## NaCuMnTeSe [#156], (2+2) SL
r2SCAN meta-GGA results
atomic volume: 23.2 A^3/atom

## A15 Mo3Sn
DFT (PBEsol) results
atomic volume: 16.2 A^3/atom

## TaMo4 [#87]
SevenNet-0 (machine-learned potential) results
atomic volume: 16.4 A^3/atom

## YSiGe [#191], (2+2) SL
PET-OMAD-S (machine-learned potential) results
atomic volume: 19.8 A^3/atom

## MgLa2C2 [#139]
DFT (PBEsol) results
atomic volume: 20.6 A^3/atom

## ordered HfZr0.5Ti0.5CSi [#6], (1+1) SL
SevenNet-l3i5 (machine-learned potential) results
atomic volume: 14.6 A^3/atom

## KRbBr2F2 [Cmme], 2 + 2 superlattice
DFT (PBEsol) results
atomic volume: 24.8 A^3/atom

## ordered Al0.5In0.5Se [#47], (3+3) SL
MS-B86bl results
atomic volume: 24.3 A^3/atom

## Zr3AlC [Pm-3m]
OFR2 results
atomic volume: 18.2 A^3/atom

## Zr2TaAu [#123]
DFT (PBEsol) results
atomic volume: 19.4 A^3/atom

## BaCoRhP2 [#119]
PET-OMat-S (machine-learned potential) results
atomic volume: 19.2 A^3/atom

## LuScNi2Al4 [#38], (1+1) SL
SevenNet-l3i5 (machine-learned potential) results
atomic volume: 16.5 A^3/atom

## Fe2CoGa [F-43m]
DFT (PBEsol) results
atomic volume: 11.4 A^3/atom
expt.: Fe2CoGa (Fm-3m): volume 11.99 Å³/atom (diffraction)

## CoAgPtNiAl4 [#47], (1+1) SL
DFT (PBEsol) results
atomic volume: 13.2 A^3/atom

## rocksalt SnTe
HSE06 hybrid DFT results
atomic volume: 32.2 A^3/atom
expt.: volume 31.11 Å³/atom (diffraction)

## Sc2ZnSe [#63]
DFT (PBEsol) results
atomic volume: 19.3 A^3/atom

## MnFe3 [#123]
MACE-MPA-0 (machine-learned potential) results
atomic volume: 11.5 A^3/atom

## CuAuS2F2 [#13], (2+2) SL
r2SCAN+D3(BJ)-ATM results
atomic volume: 16.4 A^3/atom

## MoSi2-type Au2Al [#139]
HSE06 hybrid DFT results
atomic volume: 16.4 A^3/atom

## FeCoNi2 [#123]
DFT (PBEsol) results
atomic volume: 10.6 A^3/atom

## Ti6SnPb [#147], (3+3) SL
HSE03 results
atomic volume: 18.1 A^3/atom

## TaSnS3Se [Pmc21]
rev-vdW-DF2 results
atomic volume: 22.8 A^3/atom

## LaAuAlGa2 [#44]
HISS results
atomic volume: 20.4 A^3/atom

## CaIrPtSi2 [#129]
DFT (PBEsol) results
atomic volume: 16.8 A^3/atom